Computed values

We ran PBE+D3(BJ) on NbSnSe2Te2 [P2/m] ((001) biaxial strain, ε = -1.5%) and found that its mean atomic volume is 26 Å³ per atom.
When MoSSe [P3m1] is calculated with vdW-DF-C09, the mean atomic volume is 19 Å³ per atom.
When Cs2AuTlI6 [P4/mmm] (at 4 GPa) is calculated with PET-OMAD-S (machine-learned potential), the mean atomic volume is 36 Å³ per atom.
When Sn2GeTe3 [P-3m1] is calculated with DFT-PBE, the mean atomic volume is 31 Å³ per atom.
We ran DFT-PBEsol on cubic lanthanum aluminate [Pm-3m] ((001) biaxial strain, ε = -0.5%) and found that its mean atomic volume is 11 Å³ per atom. Measurements on unstrained LaAlO3 (Pm-3m) find a volume of 11.11 Å³/atom (diffraction).
We ran rev-vdW-DF2 on PdAsSe [Immm] (at 20 GPa) and found that its mean atomic volume is 16 Å³ per atom. In experiments on PdAsSe (P213) at ambient pressure, the volume is 18.87 Å³/atom (diffraction).
We ran DFT-PBEsol on beta-strontium cyanamide and found that its mean atomic volume is 17 Å³ per atom. Experiment gives SrCN2 (R-3m) a volume of 17.12 Å³/atom (293 K, diffraction).
When CdS [Cmc21] is calculated with PET-OMat-S (machine-learned potential), the mean atomic volume is 26 Å³ per atom. In the lab, CdS (F-43m) shows a volume of 24.81 Å³/atom (diffraction).